Calculated properties

At the BLYP level, CdCsTe$_3$Tm (Cmcm) shows a cell length a of 4.630 Å, a lattice constant b of 17.886 Å and a unit-cell edge length c of 12.169 Å. In experiments on CdCsTe3Tm (Cmcm), a = 4.457, b = 16.824, c = 11.696 Å (293 K, diffraction, on the paper's own axes). According to r2SCAN0, CrNaO$_6$Si$_2$ pyroxene has a polycrystalline shear modulus G of 85.9 GPa, a tensile modulus (isotropic) of 214 GPa, an orientation-averaged Poisson's ratio of 0.247, a second-order elastic constant C$_{11}$ of 244 GPa, a second-order elastic constant C$_{12}$ of 98.7 GPa and a second-order elastic constant C$_{13}$ of 63.1 GPa. According to LAK, Fe$_2$O$_9$Se$_3$ (P6$_3$/m) has a spin magnetic moment of Fe of 3.92 μ_B. According to revTPSS, β-FeNaO$_2$ (remark: in its own antiferromagnetic order) has a magnetization M of 0.00 Bohr magnetons per atom. Experimentally, FeNaO2 (R-3m) has a saturation moment per atom of 1.25 μB (in a saturating field, pulsed-field magnetization to 25 T). At the DFT (PBEsol) level, B2 OsTi (Pm$\bar{3}$m) shows a cell length a of 3.062 Å. As measured, it has a = 3.07 Å (CsCl type). At the r2SCAN+D3 level, α-quartz GeO$_2$ (P3$_1$21) shows a ΔE$_f$ of -1.78 eV/atom. Measurements on it find a formation enthalpy of -131.7 kcal/mol, or -1.904 eV/atom (quartz type). According to DFT (r2SCAN), Tl-2212 (Ba$_2$CaCu$_2$O$_8$Tl$_2$) has a V/N of 14.8 Å3/atom. Experimentally, it has a volume of 14.52 Å³/atom (diffraction). At the PBE0 level, FeLiO$_4$P (Pnma) shows a computed E$_g$^dir of 4.98 eV. According to G0W0 and the Wannier-Mott model, for the lowest exciton, which may be dark or indirect, In$_4$Te$_3$ (Pnnm) (based on the r²SCAN-rVV10 crystal structure) (remark: with the binding by the Wannier–Mott model) has a computed optical gap of 0.56 eV. When it is measured, the band gap is 0.48 eV. At the B3LYP level, Li2GeO3 (Cmc21) shows a computed E$_g$^dir of 5.96 eV. In the lab, it shows an optical gap of 6.0 eV. According to optB88-vdW, OsO2 (P42/mnm) has a magnetization M of 0.00 Bohr magnetons per atom. According to DFT (PBEsol), L21 InMnNi$_2$ has a V/N of 13.2 Å3/atom. When it is measured, the volume is 13.96 Å³/atom (diffraction). At the PET-MAD (a learned potential that was trained on r2SCAN), at its own relaxed structure and not DFT's level, B2 RuAl (Pm-3m) shows a V/N of 13.2 Å3/atom. In experiments on it, the volume is 13.39 Å³/atom (diffraction). At the rev-vdW-DF2 level, natrotantite (Na$_2$O$_{11}$Ta$_4$) shows a cell length a of 6.229 Å and a unit-cell edge length c of 36.860 Å. When Na2O11Ta4 (R-3c) is measured, a = 6.198, c = 36.56 Å (293 K, diffraction). At the RPBE level, L21 AlHfPd$_2$ shows a ΔE$_f$ of -0.79 eV/atom. At the revPBE+D3 level, SeCl4 (C2/c) shows a V/N of 27.0 Å3/atom. In the lab, SeCl4 (C2/c) shows a volume of 27.18 Å³/atom (diffraction). At the r2SCAN+rVV10 level, Al$_3$CeNi$_2$ (P6/mmm) shows a ΔE$_f$ of -0.60 eV/atom. At the LAK level, GaLiSe$_2$ (Pna2$_1$) shows a ΔE$_f$ of -1.07 eV/atom. According to rVV10, spinel FeO$_4$V$_2$ has a polycrystalline shear modulus G of 40.5 GPa, a tensile modulus (isotropic) of 113 GPa, an orientation-averaged Poisson's ratio of 0.397, a second-order elastic constant C$_{11}$ of 222 GPa, a second-order elastic constant C$_{12}$ of 164 GPa and a second-order elastic constant C$_{13}$ of 164 GPa. At the revTPSS level, LaPO4 (P21/c) shows a polycrystalline shear modulus G of 51.7 GPa, a tensile modulus (isotropic) of 134 GPa, an orientation-averaged Poisson's ratio of 0.297, a second-order elastic constant C$_{11}$ of 248 GPa, a second-order elastic constant C$_{12}$ of 70.5 GPa and a second-order elastic constant C$_{13}$ of 67.0 GPa. When it is measured, the shear modulus is 58 GPa (polycrystal), the Young's modulus is 133 GPa (monazite) and the Poisson's ratio is 0.28 (monazite). According to r2SCAN+rVV10, marcasite-type FeSe$_2$ (Pnnm) has a bulk modulus B of 130 GPa. In experiments on it, the bulk modulus is 121.6 GPa (marcasite type (ferroselite), single crystal, 298 K, second-order Birch-Murnaghan fit to 46 GPa, X-ray diffraction under pressure). At the vdW-DF2 level, alpha-NbO2 (I41/a) shows a ΔE$_f$ of -2.90 eV/atom. As measured, it has a formation enthalpy of -189.7 kcal/mol, or -2.742 eV/atom (298 K). According to r2SCAN+D4, gamma-CuI (F-43m) has a polycrystalline shear modulus G of 15.8 GPa, a tensile modulus (isotropic) of 42.5 GPa, an orientation-averaged Poisson's ratio of 0.346, a second-order elastic constant C$_{11}$ of 58.2 GPa, a second-order elastic constant C$_{12}$ of 40.1 GPa and a second-order elastic constant C$_{13}$ of 40.1 GPa. Experiment gives CuI (F-43m) a C11 of 45.1 GPa (sphalerite) and a C12 of 30.7 GPa (sphalerite). At the optB86b-vdW level, skutterudite As$_3$Ir shows a bulk modulus B of 135 GPa. When it is measured, the bulk modulus is 150 GPa (skutterudite). According to PBE+D3, H$_2$O$_7$Ti$_3$ (C2/m) has a ΔE$_f$ of -2.48 eV/atom. According to r2SCANh, AsNaS$_2$ (P2$_1$/c) has a computed energy band gap of 2.06 eV. Measurements on AsNaS2 (P21/c) find a band gap of 2.23 eV. At the revPBE+D3 level, YAl2 (Fd-3m) shows a bulk modulus B of 88 GPa. Measurements on it find a bulk modulus of 80 GPa. According to hybrid DFT (HSE06), Co2FeSi (Fm-3m) has a magnetization M of 1.50 Bohr magnetons per atom. In experiments on it, the saturation moment per atom is 1.488 μB (full Heusler L21). According to r2SCAN0, orthorhombic LaO$_3$Sc (Pnma) (structure from r2SCAN relaxation) has a computed E$_g$^dir of 7.00 eV. Experimentally, LaO3Sc (Pnma) has a band gap of 6.0 eV (onset of optical conductivity). At the DFT (r2SCAN) level, I$_2$Mo (Cmce) shows a V/N of 37.9 Å3/atom. In the lab, it shows a volume of 34.64 Å³/atom (diffraction). At the MS2 level, Cu$_3$KS$_2$ (C2/m) shows a ΔE$_f$ of -0.45 eV/atom. At the rev-vdW-DF2 level, rhombohedral perovskite AlLaO$_3$ shows a V/N of 11.0 Å3/atom. In experiments on it, the volume is 10.85 Å³/atom (diffraction).